Computed values

Compound, Space group, Case, measured, Functional, Remark, Calculated band gap [eV]
ZrTaSiGe, Pmm2, at 8 GPa, -, MS2, -, 0.00
ordered Si0.375Ge0.625, P-43m, -, -, rSCAN, -, 0.63
spinel Ga2CdO4, Fd-3m, -, "band gap = 3.5 eV (powder, diffuse reflectance)", DFT-LDA, "doubtful: the k-points may have missed a band edge, or a crossing of bands", 1.45
ordered Sn0.25Ge0.75S0.25Se0.75, Pm, [010] axis strained uniaxially by +1.2%, -, HSE06@PBE, -, 1.20